Computed values

At the SevenNet-0 (machine-learned potential) level, Sn3Ge3N8 (R-3m) ((0001) biaxial strain, ε = +2.25%) shows a mean atomic volume of 12 A^3/atom.

At the DFT-PBE level, GaInPAs (P3m1) shows a unit-cell parameter a of 4.130 angstrom, a c-axis length of 6.800 angstrom, a D_calc of 4.803 g/cm³ and a mean nearest-neighbor separation of 2.465 angstrom.

At the DFT-PBE level, delafossite CuPrO2 (uniaxially strained by -1% along [1-100]) shows a magnetic moment per atom of 0.5 μB/atom.

At the DFT-PBE level, MoHfN2 (P-3m1) ((0001) biaxial strain, ε = +3%) shows a mean atomic volume of 11 A^3/atom.

According to DFT-PBE, Sn2ZrGeO8 (Cmm2) has an electron effective mass m* of 0.28 m_0.

At the Tersoff (force field) level, 2H-SiGe (uniaxially strained by -1.2% along [0001]) (remark: without LO-TO splitting) shows a highest phonon wavenumber at q = 0 (without LO–TO splitting) of 455 cm^-1. Experimentally, Si0.5Ge0.5 (diamond-type random alloy, Fd-3m) has a highest zone-centre phonon of 490 cm⁻¹ (film, 300 K, Raman scattering).

According to PET-OMat-S (machine-learned potential), ZnCdSeTe (R3m) has a ΔH_f of -0.6 eV/atom.

At the DFT (LDA) level, MnCrSe2 (P4/mmm) shows a calculated band gap of 0.0 eV.

According to DFT (r2SCAN), Al7CuRu8 (I4/mmm) ((001) biaxial strain, ε = +1%) has a unit-cell parameter a of 8.510 angstrom, a c-axis length of 5.890 angstrom, a D_calc of 8.261 g/cm³, a mean nearest-neighbor separation of 2.576 angstrom, a minimum first-shell distance around Al of 2.585 angstrom and a distance from Al to its farthest first-shell neighbor of 2.607 angstrom.

At the DFT-PBEsol level, SiSn (P6_3mc) (uniaxially strained by -1% along [1-100]) shows a mean atomic volume of 27 A^3/atom.

According to optB88-vdW, W3NbS7Se (P3m1) (remark: doubtful: it includes the strain energy of another functional's geometry) has a ΔH_f of -1.0 eV/atom.

At the SevenNet-0 (machine-learned potential) level, Pd3Pb2Ge (R-3m) shows a mean atomic volume of 20 A^3/atom.

At the PBE+D3(BJ) level, Ga4SeS3 (P3m1) (+2.4% biaxial strain in the (0001) plane) shows a unit-cell parameter a of 3.737 angstrom, a c-axis length of 15.36 angstrom, a D_calc of 4.057 g/cm³, a mean nearest-neighbor separation of 2.410 angstrom, a minimum first-shell distance around S of 2.391 angstrom and a distance from S to its farthest first-shell neighbor of 2.394 angstrom.

At the DFT-PBEsol level, anatase TiO2 ((100) biaxial strain, ε = -1.5%) shows a mean atomic volume of 11 A^3/atom. As measured, unstrained TiO2 (I41/amd) has a volume of 11.36 Å³/atom (diffraction).

At the DFT (r2SCAN) level, W2TiTa (Pmmm) shows a mean atomic volume of 16 A^3/atom.

According to DFT (r2SCAN), HfTi3CN3 (R3m) ((0001) biaxial strain, ε = +3%) has a strain component in the direction normal to (0001) of -1.807 %.

At the PBE+D3(BJ) level, MoSTe (P6_3mc) shows a compression modulus of 59 GPa.

According to DFT-PBEsol, MgO (F-43m) has a calculated band gap of 3.5 eV. Experiment gives MgO (cubic, Fm-3m) a band gap of 7.5 eV.

According to DFT-PBE, SnSi4C5 (P3m1) (+1.12% [1-100]/[11-20] shear strain) has a directionally averaged hole effective mass (harmonic mean) of 0.639 m_0, a strain energy of 0.727 meV/atom and a shear component of the stress tensor of 1.788 GPa.

At the DFT-PBEsol level, Mn (Fm-3m) shows an electronic DOS in a window of about ±0.2 eV centered on the Fermi energy of 1.453 states/eV per atom, a Fermi-surface average of v_F of 4.118 10⁵ m/s, a shear modulus (VRH average) of 141.0 GPa, a VRH Young's modulus of 367.5 GPa, an elastic stiffness coefficient c11 of 426.7 GPa and an elastic stiffness coefficient c12 of 252.9 GPa. In the lab, Mn (I-43m) shows a shear modulus of 76.5 GPa and a Young's modulus of 200 GPa (293 K).

At the DFT (r2SCAN) level, Ti4Si3Ge (Fmmm) (uniaxially strained by -2.4% along [001]) shows a distance from Ge to its farthest first-shell neighbor of 2.836 angstrom and a mean transverse normal strain of 0.723 %.

According to DFT-PBEsol, AlLi3N2 (I4_1/amd) has a directionally averaged hole effective mass (harmonic mean) of 0.232 m_0.

According to vdW-DF-cx, PbHgO2 (Pmma) (remark: doubtful: it relaxed to a cell whose proportions differ from the given one's by over 8%) has a lowest zone-centre optic mode frequency (negative when imaginary) of 45.84 cm^-1.

At the DFT-PBE level, ZnCdTe2 (P3m1) ((0001) biaxial strain, ε = -1%) shows a strain component in the direction normal to (0001) of 0.609 %.

According to revTPSS, VNbTi2Si4 (Pmmm) has a ΔH_f of -0.6 eV/atom.

At the revPBE level, cuprite (Cu2O) shows a mean atomic volume of 14 A^3/atom. Experiment gives it a volume of 12.97 Å³/atom (diffraction).

At the DFT (r2SCAN) level, Ti2SiGe3 (P3m1) (at the lattice parameters of Sn2SiGe3) shows an electronic DOS in a window of about ±0.4 eV centered on the Fermi energy of 0.385 states/eV per atom.

According to PET-OMat-S (machine-learned potential), Ge2C3 (R-3m) (remark: doubtful: it includes the strain energy of another functional's geometry) has a ΔH_f of 0.7 eV/atom.

At the PET-MAD-S 1.6 (machine-learned potential) level, SnSi3C4 (P3m1) (+1.5% biaxial strain in the (0001) plane) shows a mean atomic volume of 12 A^3/atom.

At the HSE06@PBE level, wurtzite AlSb ((11-20)-plane biaxial strain: +2.4%, cell clamped out of plane) shows a calculated band gap of 1.4 eV. In experiments on unstrained AlSb (zincblende, F-43m), the band gap is 1.6 eV (0 K).

According to DFT-PBEsol, CuAu2LiSe2 (P-6m2) (at the lattice parameters of LiAg2CuSe2) has a mean nearest-neighbor separation of 2.663 angstrom and a mean distance d_avg of the 14 nearest atoms from the Au site of 2.927 angstrom.

At the SevenNet-l3i5 (machine-learned potential) level, MgLi2GeO4 (C2/m) shows a mean atomic volume of 9 A^3/atom.